First-principles data

| Compound | Symmetry | System | Theory | Remark | Result | expt. |
|---|---|---|---|---|---|---|
| AlPt3 | Pm-3m | - | DFT-r2SCAN | - | lowest zone-center optical phonon frequency (negative if imaginary) 99.34 cm⁻¹ | - |
| ScGaP2O8 | P-4 | -1% biaxial strain in the (001) plane | DFT-r2SCAN | - | strain energy per atom 0.251 meV/atom; average of the two in-plane principal stresses (tension taken as positive) -0.239 GPa | - |
| InS | P63/mmc | - | PBE+D3(BJ) | - | mean atomic volume 26 Å³/atom | InS (Pnnm): volume = 23.29 Å³/atom (diffraction) |
| LiVH4 | I41md | - | DFT-PBEsol | not the ground state | ΔE_f 0.0 eV per atom | - |
| Ta3C2 | R3m | - | PET-OMAD-S (machine-learned potential) | - | ΔE_f -0.6 eV per atom | - |
| ZrSi5N8 | Pm | - | DFT-PBEsol | - | conduction-band effective mass 1.08 m₀ | - |
| FeCo2 | C2/m | - | PW91 | - | electronic density of states near the Fermi level (within about 0.2 eV) 0.892 states/eV per atom; spin polarization P close to the Fermi level -63.53 %; maximum local spin moment 2.539 μB | - |
| TaWCSi | R3m | +1% biaxial strain in the (0001) plane | DFT-PBE | - | electronic density of states near the Fermi level (within about 0.2 eV) 0.727 states/eV per atom; average v_F 4.112 10⁵ m/s; strain energy per atom 1.789 meV/atom; average of the two in-plane principal stresses (tension taken as positive) 2.219 GPa | - |
| ZrSnS4 | P2/m | uniaxial strain ∥ [001]: -2% | DFT-HSE06 | - | computed direct band gap 1.420 eV | - |
| YBi2 | Cmce | [001]–[100] shear strain: +5.4% | rSCAN | - | electronic density of states near the Fermi level (within about 0.4 eV) 0.394 states/eV per atom | - |
| Ag6ZnSn | Pmm2 | under biaxial strain of +2.4% in the (100) plane, other dimensions fixed | DFT-PBEsol | - | electronic density of states near the Fermi level (within about 0.2 eV) 0.338 states/eV per atom; average of the two in-plane principal stresses (tension taken as positive) 4.795 GPa | - |
| MgCo6Si6 | P6/mmm | - | MACE-MPA-0 (machine-learned potential) | - | mean atomic volume 12 Å³/atom | - |